At the AM05 level, cubic RuSi2 (Fm-3m) shows a density of states within about 0.2 eV of the Fermi level of 0.728 states/eV per atom and a mean Fermi velocity of 5.700 10⁵ m/s.

According to PBEsol, trigonal Ga2InYO6 (P-3m1) (-1.5% biaxial strain in the (0001) plane) has a volume of 12 Å³/atom.

According to SCAN, hexagonal B2NSb (P-6m2) (on the lattice of B2NAs) has a theoretical band gap of 0.0 eV.

At the PBE level, trigonal PbSi2CGe2 (P3m1) shows a density of states within about 0.4 eV of the Fermi level of 0.220 states/eV per atom.

At the PBEsol level, tetragonal Ni2Co2FeAl3 (I4mm) (+1.6% uniaxial strain along [100]) shows a volume of 12 Å³/atom.

According to PBE, rhombohedral PtCo2RuSi8 (R3m) has a formation energy of -0.4 eV/atom.

In experiments on Li4NH (I41/a), the highest zone-centre phonon is 775 cm⁻¹ (powder, Raman spectroscopy). According to PBEsol, Li4NH (I41/a) (remark: without LO-TO splitting) has a highest zone-center phonon of 897 cm-1.

According to revPBE+D3(BJ), orthorhombic Si2N2O (Cmc21) (+1% biaxial strain in the (001) plane) has an electron effective mass of 0.48 m_e.

According to BLYP, orthorhombic AlTlPAs (Pmm2) (remark: without LO-TO splitting) has a highest zone-center phonon of 358 cm-1.

At the PBEsol level, monoclinic CoFeB2 (P21/m) (+2.4% biaxial strain in the (010) plane) shows a longest distance from Fe to its first shell of neighbours of 2.146 Å and a strain normal to the (010) plane of -2.468 %.

According to PET-MAD-S 1.6 (machine-learned potential), pyrite-type CdS2 has a shear modulus (Hill average) of 27.07 GPa, a Young's modulus (Hill average) of 70.90 GPa, an elastic constant C11 of 96.43 GPa, an elastic constant C12 of 44.98 GPa, an elastic constant C44 of 28.00 GPa and a Poisson's ratio (Hill average) of 0.310.

According to PBE, an isolated sheet of TiHf2Se3Te3 (+1.5% biaxial strain in its plane) has a mean distance to the nearest neighbour of 2.707 Å, a height between the outermost atoms of 3.487 Å, a shortest distance from Se to its first shell of neighbours of 2.589 Å and a longest distance from Se to its first shell of neighbours of 2.701 Å.

According to r2SCAN, SnSiO4 (P21/c) (+2.4% biaxial strain in the (001) plane, other dimensions held) has a hole mass (harmonic mean over directions) of 1.515 m_e, an energy relative to the unstrained cell of 16.97 meV/atom and a mean in-plane stress, positive in tension of 11.47 GPa.

According to PET-OMat-S+D3(BJ) (machine-learned potential), KNbO3 (Pm-3m) (+2.25% shear strain between [001] and [110]) has an energy relative to the unstrained cell of 1.850 meV/atom and a shear stress of 1.995 GPa.

In the lab, unstrained TiO2 (anatase, I41/amd) shows a hole mass of 0.8 m_e. At the PBE level, hexagonal TiO2 (P6222) (+2% biaxial strain in the (10-10) plane) (remark: doubtful) shows a hole mass (harmonic mean over directions) of 1.722 m_e.

According to PBE+D3(BJ), trigonal GeSe2 (P-3m1) (on the lattice of TiSe2) has a resistivity times mean free path, ρλ (along c) of 45.86 10⁻¹⁶ Ω m².

According to PET-OMat-S (machine-learned potential), cubic Mn4LiNaS8 (F-43m) (-0.5% biaxial strain in the (110) plane) has a volume of 19 Å³/atom.

At the LDA level, orthorhombic AgPtMo2 (Pmm2) shows a density of states within about 0.2 eV of the Fermi level of 0.591 states/eV per atom and a mean Fermi velocity of 3.792 10⁵ m/s.

According to r2SCAN, YAgSn (P-62m) has a volume of 24 Å³/atom.

At the PBE level, monoclinic NbHfGe2Si2 (C2) (-0.5% uniaxial strain along [010]) shows a lattice constant a of 5.051 Å, a lattice constant b of 8.637 Å, a lattice constant c of 5.127 Å, a density of 8.062 g/cm³, a mean distance to the nearest neighbour of 2.645 Å and a shortest distance from Hf to its first shell of neighbours of 2.680 Å.

According to MACE-MPA-0 (machine-learned potential), rhombohedral Sn2Si3C4Ge (R3m) (+1% biaxial strain in the (0001) plane) has a volume of 15 Å³/atom.

At the PW91 level, monoclinic ordered VSe0.5Te0.5 (C2/m) (remark: doubtful: it includes the strain energy of another functional's geometry) shows a formation energy of -0.3 eV/atom.

At the HSE06 level, tetragonal InYN2 (P4/nmm) shows a theoretical smallest direct gap of 1.842 eV.

At the LDA+U level, trigonal Co2MgO3 (P3m1) (remark: not the ground state; doubtful) shows a hole mass (harmonic mean over directions) of 0.782 m_e.